According to HSE12, Ag2ZnSnS2Se2 (Fmm2) has a volume of 24.8 Å³/atom.
According to DFT-r2SCAN, BaIr (R-3m) has a volume of 37.8 Å³/atom.
At the r²SCAN+SOC level, HfSn3Zr4N2 (Fmmm) shows a volume of 19.5 Å³/atom.
According to PBEsol+D3, CdMg4S4Se (I-4m2) (-3% biaxial strain in the (110) plane) has a volume of 23.0 Å³/atom.
At the B1WC level, LiVTe2 (P6_3/mmc) (+1% biaxial strain in the (0001) plane) shows a volume of 20.8 Å³/atom.
At the DFT-PBEsol level, Ti4Cr (I4/m) shows a volume of 15.4 Å³/atom.
At the DFT-PBEsol level, NaIn2GaI4 (P2/m) (-0.75% uniaxial strain along [001]) shows a volume of 36.2 Å³/atom.
At the DFT (LDA) level, Cs3OI (Pm-3m) shows a volume of 36.2 Å³/atom.
According to SevenNet-0 (machine-learned potential), Mg3ZnGa2Al3 (P-62m) has a volume of 18.5 Å³/atom.
At the DFT-r2SCAN level, K2CuIrH6 (P-3m1) shows a volume of 13.8 Å³/atom.
According to DFT-r2SCAN, V4Nb (R-3m) (at 12 GPa) has a volume of 13.4 Å³/atom.
At the mBEEF level, zircon-type yttrium orthoarsenate (I4_1/amd) shows a volume of 13.3 Å³/atom. Measurements on it find a volume of 12.40 Å³/atom (diffraction).
At the r²SCAN+rVV10 level, LiCo2Ge (Fm-3m) shows a volume of 10.5 Å³/atom. As measured, it has a volume of 11.41 Å³/atom (diffraction).
At the DFT-r2SCAN level, TiNiSi4 (R-3m) (+1.5% uniaxial strain along [11-20]) shows a volume of 14.7 Å³/atom.
According to HSE06+D3, HP1-silicon(IV) sulfide (+0.8% uniaxial strain along [010]) has a volume of 24.0 Å³/atom. In the lab, unstrained SiS2 (I-42d) shows a volume of 21.34 Å³/atom (diffraction).
According to MACE-MPA-0 (machine-learned potential), LaGa3Al2 (P-3m1) has a volume of 20.4 Å³/atom.
According to vdW-DF-cx, Mg2ZnO3 (Immm) has a volume of 10.6 Å³/atom.
At the r²SCAN-L level, MgY3C (Pm-3m) (+3% uniaxial strain along [110]) shows a volume of 24.9 Å³/atom.
At the r²SCAN+D4 level, beryllia (Pm-3n) shows a volume of 8.3 Å³/atom. In experiments on BeO (P63mc), the volume is 6.90 Å³/atom (diffraction).
At the PET-OMAD-S (machine-learned potential) level, Zr3Pd4Bi3As (I222) shows a volume of 22.8 Å³/atom.
According to DFT (LDA), ScZr4 (I4/m) has a volume of 21.5 Å³/atom.
According to DFT-PBEsol, Rb5InC2O6F2 (Pm) has a volume of 18.6 Å³/atom.
At the BEEF-vdW level, YVS4 (P-1) (at 2 GPa) shows a volume of 23.9 Å³/atom.
At the PET-OMAD-S (machine-learned potential) level, Al2GaB2P5 (Cm) shows a volume of 16.3 Å³/atom.